DFT results

Crystal; Space group; Case; experiment; Functional; Remark; Result
CoPtO2 delafossite; -; Mn-for-Co substitution (Mn_Co), 1 in every 7 substituted; -; r2SCAN; -; substitution energy E_sub -0.9 eV
VS2; Cmce; two-dimensional (2D) nanosheet, number of layers: 1; -; r2SCAN+D3(BJ); -; ionization potential 6.3 eV
In6Y2La; P6/mmm; -; -; PBEsol; without LO-TO splitting; maximum zone-center phonon frequency (no LO-TO splitting) 185 1/cm
MnSe; Amm2; Sb-for-Se substitution (Sb_Se) (5-fold site), 1 in every 12 substituted; undoped MnSe (NaCl type, Fm-3m): band gap = 2.5 eV; PBEsol+U; -; "computed max. energy gap near EF 1.103 eV; computed energy of the lowest unoccupied state relative to the highest occupied state 0.000 eV"
SnLaSe; P4/nmm; -; -; r2SCAN; -; "a-axis lattice constant 4.222 Å; c 9.643 Å"
CoFe14Ge; Cmmm; neutral vacancy on the Fe sublattice (V_Fe) (site 3 of 6), 32-atom cell, chemical potentials of the pure elements; -; MACE-MPA-0 (machine-learned potential); -; E_f 2.3 eV
ZnAgAu2 (11-20); R-3m; 5.8 Å thick film; -; r2SCAN; -; "average distance from each atom to its closest neighbor 2.634 Å; distance between the top and bottom atomic planes of the slab 4.324 Å; minimum atomic pair distance r_min 2.564 Å"
Si; P21/m; -; Si (Fd-3m): volume = 20.02 Å³/atom (300 K, diffraction); LDA; -; V/N 20 Å3/atom
WFe2Ni; P4/mmm; Mn substituting for Fe, 1 in 16; -; PBEsol; -; substitution energy E_sub 0.1 eV
Zr3NO; R-3; -; -; r2SCAN; -; "a-axis lattice constant 5.641 Å; c 15.70 Å"
Cs2PdSeTe; Imm2; neutral Cu interstitial, 35-atom cell; -; r2SCAN; -; greatest distance moved by any host atom 1.012 Å
Cu6TaVTe8; P-4m2; neutral Te-on-Cu antisite (site 1 of 3), 32-atom cell, from the pure elements; -; r2SCAN; doubtful: it includes the strain energy of another functional's geometry; E_f 3.2 eV
In4CuPt2; R-3m; -; -; PBEsol; -; V/N 20 Å3/atom
ZnAg4Sr; P-6m2; Cu-for-Ag substitution (Cu_Ag) (8-fold site), 1 in every 24 substituted; -; r2SCAN; -; "a-axis lattice constant 5.755 Å; c 4.380 Å; mean dopant-site bond length (CN = 8) 2.706 Å; volume change per atom -0.939 %"
Sn2Si3; Cm; As substituting for Sn (site 1 of 4), 1 in 12; -; HSE06; -; density of electronic states g(E) within roughly 0.4 eV on either side of the Fermi level 0.168 states/eV per atom
Sn2Al3CoSc3 (10-10); P-62m; 6.0 Å thick film; -; PBEsol; -; γ_surf 1.2 J m⁻²
ZnNiPtHf (100); I-4m2; 9.9 Å thick film; -; r2SCAN; -; WF 4.4 eV
SiN2; Pa-3; vanadium-for-Si substitution, 1 in every 16 substituted; -; DD-PBE0; doubtful; "computed max. energy gap near EF 2.371 eV; computed energy of the lowest unoccupied state relative to the highest occupied state 2.371 eV"
Zr4Mg3; -; (101) thin film, approximately 9 Å thick, {771} in cubic notation; -; PBEsol; -; computed energy gap 0.0 eV
TiZr2HfN4; P3m1; neutral vacancy on the N sublattice (V_N) (next to 3 Hf and 3 Zr), 32-atom cell, chemical potentials of the pure elements; -; r2SCAN; -; E_f 3.8 eV
ZnSc6Se5; C2/m; -; -; PET-OMat-S (machine-learned potential); -; softest optical mode frequency at q = 0 (negative if unstable) 94.57 1/cm
Ge6TeS5; Cm; -; -; PBEsol; -; average bond length from S to its 6 closest atoms 2.733 Å
AlGeTe3; Cmc21; sheet, 1 layer; -; MACE-MPA-0 (machine-learned potential); doubtful: it includes the strain energy of another functional's geometry; formation enthalpy -0.2 eV atom⁻¹
VTi2Ge6; C222; -; -; MS-PBEl; -; density of electronic states g(E) within roughly 0.2 eV on either side of the Fermi level 0.377 states/eV per atom
Zr2N2Se; P63/mmc; P substituting for N, 1 in 16; -; BLYP; doubtful: it includes the strain energy of another functional's geometry; substitution energy E_sub 3.8 eV
ordered In0.25Ga0.75; P4mm; Mg-for-In substitution (Mg_In), 1 in every 8 substituted; -; PBEsol+D3; doubtful: it includes the strain energy of another functional's geometry; substitution energy E_sub -0.5 eV
RhCuGe; P-62m; -; -; PBEsol; -; density of electronic states g(E) within roughly 0.4 eV on either side of the Fermi level 0.320 states/eV per atom
β-NaN3; -; neutral interstitial O (O_i), 32-atom cell, N-rich growth conditions; -; HSE06; doubtful: it includes the strain energy of another functional's geometry; E_f 0.3 eV
Co5Rh3; I-4m2; -; -; PBEsol; -; total magnetic moment per atom 1.1 μB/atom
HfZr2S3Se3; -; As substituting for S in a sheet, 1 in 12; -; HSE06; -; "computed max. energy gap near EF 1.200 eV; computed energy of the lowest unoccupied state relative to the highest occupied state 0.000 eV"
Fr4TeO5; I4; Ta-for-Te substitution (Ta_Te), 1 in every 4 substituted; -; r2SCAN; doubtful: the cell's symmetry or starting geometry may have kept it from a lower structure; substitution energy E_sub -5.3 eV
Al6GaN7; Imm2; C-for-N substitution (C_N) (site 1 of 4), dopant: C, 7.14%; -; DD-RSH-CAM; -; "computed energy of the lowest unoccupied state relative to the highest occupied state 2.205 eV; net μ_spin per cell 1 μ_B; largest local magnetic moment (spin contribution) 0.356 μ_B"